Simulation summary

crystal & space group & case & theory & remark & result & observed \\
\hline
Sr₃Ca₃Pt₃Ag₂Au & C2 & biaxially strained by +1.2% in the (100) plane & HSE06 & - & average volume per atom 27.2 Å3/atom & - \\
Ti₂C & P3̄1m & in the W₂C lattice & PBEsol & doubtful & phonon-induced electrical resistivity parallel to the basal plane at 300 K 265.0 micro-ohm cm; phonon-limited electrical resistivity ρ_c at 300 K 242.8 micro-ohm cm; λ_ep 2.396; electronic MFP λ_e (T = 300 K) 1.007 nm & - \\
In3Y2SbTe6 & Cm & - & optB88-vdW & doubtful: the gap is so narrow that the bands may be inverted & effective mass of electrons 0.34 m_e & - \\
GeO₂ & Ima2 & +1% uniaxial strain parallel to [100] & r2SCAN & - & strain energy 0.298 meV/atom; tension-positive uniaxial stress 0.513 GPa & - \\
CdHg₃ZnS₅ & R3m & under 1 GPa pressure & Stillinger-Weber (force field) & - & lowest optical phonon frequency at Γ (imaginary shown as negative) 35.71 cm-1 & - \\
HgSb₂Se₂Cl₂ & C2/m & biaxially strained by +2.4% in the (001) plane & r²SCAN+D3(BJ) & - & calculated E_g 1.13 eV & - \\
ilmenite NiTiO₃ & - & +4.5% uniaxial strain parallel to [11̄00] & SCAN+rVV10 & not the ground state & maximum local spin moment 1.670 Bohr magnetons & unstrained NiTiO3 (R-3): ordered moment = 2.25 μB (for Ni) \\
TiV₃ & P4/mmm & - & MACE-MPA-0 (machine-learned potential) & - & lowest optical phonon frequency at Γ (imaginary shown as negative) 72.88 cm-1 & - \\